Simulation summary

Formula	Symmetry	System	Method	Remark	Magnetic moment per atom [μB/atom]	lab value
tetragonal CrFeZnAl	P4mm, No. 99	-	PBE	-	1.23	-
Ni2In-type MnNiGe	-	under biaxial strain of -3% in the (0001) plane	LDA	-	0.83	-
hexagonal IrRh2Co9	P-62m, No. 189	-	LDA	-	1.28	-
cubic PbVO3	Pm-3m, No. 221	external pressure of 12 GPa	PBE+U	doubtful	0.20	-
HfNbCrN3	P3m1	+1% uniaxial strain along [0001]	PBEsol	-	0.37	-
rhombohedral SbFeO3	R3c, No. 161	moments aligned ferromagnetically	LDA	-	0.46	-
NiCu	P-6m2	-	LDA	-	0.06	-
orthorhombic MnFe2Ni3	Pmmm, No. 47	-	PBEsol	-	1.40	-
Co3PdFe3	R3	-	LDA	-	1.82	-
KS2VO7	P1	-	PBE+U	-	0.18	-
rhombohedral PbFe2ZrO6	R3, No. 146	-	HSEsol	-	0.00	-
Mg3Gd8Co	P63mc	-	PBE+U	-	5.03	-
Mn6SnGe	P4/mmm	-	LDA	not the ground state	1.38	-
trigonal LaTiO3	P-3m1, No. 164	-	PBEsol	-	0.03	LaTiO3 (phase not stated): saturation moment per atom = 0.0014 μB (4.2 K, weak ferromagnet)
rhombohedral NaTiNI	R3m, No. 160	-	revPBE	-	0.25	-
orthorhombic MnWO4	Cmmm, No. 65	moments aligned ferromagnetically	PBEsol	-	0.71	-
rhombohedral LaFeO3	-	moments aligned ferromagnetically	SCAN	-	0.96	LaFeO3 (orthorhombic perovskite, Pnma): saturation moment per atom = 0.0088 μB (single crystal, in a saturating field, weak ferromagnetic moment of canted antiferromagnet)
orthorhombic Mn2FeNi9	Cmmm, No. 65	-	vdW-DF-cx	-	1.19	-
tetragonal Fe13Co3	P4/mmm, No. 123	under biaxial strain of +3% in the (001) plane, other dimensions fixed	PBE	-	2.41	-
monoclinic CuMnV2Se7	C2, No. 5	in the unit cell of CuMnV2S7	vdW-DF-C09	-	0.33	-
orthorhombic VNbO4	Pmma, No. 51	ε_[010] = -3%, uniaxial	LDA	-	0.26	-
FeCoNi	P3m1	+1.5% biaxial strain in the (0001) plane, other dimensions held	PBE	-	1.62	unstrained Fe0.333Co0.333Ni0.333 (alloy, Fm-3m): saturation moment per atom = 1.702 μB (5 K, SQUID magnetometry)
trigonal WVSe3Te	P3m1, No. 156	in the unit cell of WMoSe3Te	rev-vdW-DF2	-	0.14	-
HoIr2Sn2	I4/mmm	-	PBEsol+U	-	0.76	-
tetragonal Fe	I4/mmm, No. 139	ε_[001] = +2.4%, uniaxial	LDA	-	0.00	Fe (bct, I4/mmm): saturation moment per atom = 2.2 μB (40 K, 0.8 nm film on MgO(001), Au capped, polarised neutron reflection)
rhombohedral CoAg	R-3m, No. 166	-	optB88-vdW	-	0.85	-
tetragonal Fe2CoPd	P4/mmm, No. 123	ε = -3.6% along [001], all other strain components zero	PBEsol	-	1.88	-
rhombohedral BaFe2TiO6	R3, No. 146	-	TPSS	-	0.00	-
orthorhombic Cr2MoN3	Immm, No. 71	-	PBEsol	-	0.76	-
hexagonal MnS	P63/mmc, No. 194	[1-100], [0001] shear strain component = +2.25%	WC	-	0.00	-
tetragonal Fe9CoPd2	P4/mmm, No. 123	-	LDA	-	2.12	-
rhombohedral LaBiFe2O6	R3, No. 146	moments aligned ferromagnetically	PBEsol	-	0.60	-